Mg$_{4}$PS$_{4}$Sc (space group #65) by r²SCAN -> effective mass of electrons 0.23 mₑ
BaPb$_{3}$Se$_{4}$ (space group #221) by r2SCAN+rVV10 -> effective mass of electrons 0.18 mₑ
Br$_{2}$CdSb (space group #164) by r2SCAN+D4 -> effective mass of electrons 0.25 mₑ
FeSe (space group #129) by r²SCAN -> effective mass of electrons 2.69 mₑ
alpha-BrNTi by r2SCAN+D4 -> effective mass of electrons 0.42 mₑ
AgS$_{2}$Sb (space group #227) by r2SCAN+rVV10 -> effective mass of electrons 0.24 mₑ
TlCrSn2Se6 (space group P-31m) by r2SCAN+rVV10 -> effective mass of electrons 0.70 mₑ
As$_{2}$Xe (space group #194) by r2SCAN+D4 -> effective mass of electrons 0.16 mₑ
S$_{3}$SbTl$_{3}$ (space group #160) by r²SCAN -> effective mass of electrons 0.84 mₑ; vs expt.: electron mass = 0.12 m_e (10 K, from exciton line shapes in wavelength-modulated reflection)
Ag$_{2}$Cl$_{9}$Cs$_{3}$Ge$_{2}$ (space group #8) by r²SCAN -> effective mass of electrons 0.50 mₑ
RbNbS2 (space group R3m) by r2SCAN+rVV10 -> effective mass of electrons 0.51 mₑ
Ba$_{2}$CuH$_{6}$Li (space group #123) by r²SCAN -> effective mass of electrons 0.55 mₑ
KSeTl (space group #129) by r²SCAN -> effective mass of electrons 0.41 mₑ
O$_{3}$SeTl$_{2}$ (space group #12) by r2SCAN+rVV10 -> effective mass of electrons 0.58 mₑ
CI$_{2}$Lu$_{2}$ (space group #166) by r2SCAN+rVV10 -> effective mass of electrons 0.48 mₑ
InSeTeY (space group #160) by r2SCAN+rVV10 -> effective mass of electrons 0.71 mₑ
MgS$_{4}$Sc$_{2}$ (space group #74) by r²SCAN -> effective mass of electrons 0.59 mₑ
Si$_{4}$CH$_{3}$Cl (space group #143) by r²SCAN -> effective mass of electrons 0.34 mₑ
LiS$_{2}$Sb (space group #227) by r²SCAN -> effective mass of electrons 0.40 mₑ
cubic O$_{3}$PbTi by r2SCAN+rVV10 -> effective mass of electrons 0.74 mₑ
La$_{3}$Na$_{3}$Se$_{8}$Sn$_{2}$ (space group #5) by r²SCAN -> effective mass of electrons 0.35 mₑ
HHfNbS$_{4}$ (space group #156) by r2SCAN+D4 -> effective mass of electrons 0.53 mₑ
alpha-ZrNI (space group Pmmn) by r²SCAN -> effective mass of electrons 0.47 mₑ
CdO (space group #136) by r²SCAN -> effective mass of electrons 0.09 mₑ; vs expt.: CdO (Fm-3m): electron mass = 0.2 m_e (300 K)
AsCuTe$_{2}$ (space group #186) by PBE -> effective mass of electrons 0.09 mₑ
BiInO$_{3}$ (space group #33) by r²SCAN -> effective mass of electrons 1.20 mₑ
K2AgPdCl5 (space group P4/mmm) by r²SCAN -> effective mass of electrons 0.52 mₑ
CrIS (space group #131) by r2SCAN+rVV10 -> effective mass of electrons 0.29 mₑ
kesterite-type Cu$_{2}$Se$_{4}$SiZn by r²SCAN -> effective mass of electrons 0.15 mₑ
CaCdO$_{6}$Sn$_{2}$ (space group #146) by r²SCAN -> effective mass of electrons 0.27 mₑ
lithium aluminum selenide (LiAlSe2) (space group I-42d) by r²SCAN -> effective mass of electrons 0.41 mₑ
Ag$_{2}$BeGeTe$_{4}$ (space group #82) by r2SCAN+rVV10 -> effective mass of electrons 0.28 mₑ